We ran PET-OMAD-S (machine-learned potential) on In3Al2NAs4 (space group R3m, rhombohedral) and found that its elastic Debye temperature is 280.2 K.
When a nanosheet of HgSO4 (space group Pmn21, orthorhombic) (2-layer-thick film) is calculated with LDA, the ionization potential is 7.49 eV.
In experiments on GaP0.4As0.6 (alloy, F-43m), the band gap is 1.91 eV (300 K). When ordered GaP0.4As0.6 (space group Imm2, orthorhombic) is calculated with r2SCAN+D3(BJ), the computed band gap is 1.55 eV.
When a nanosheet of ordered InTe0.5Se0.5 (space group P63mc, hexagonal) (1L nanosheet) is calculated with rev-vdW-DF2 (remark: doubtful), the electron affinity is 4.46 eV.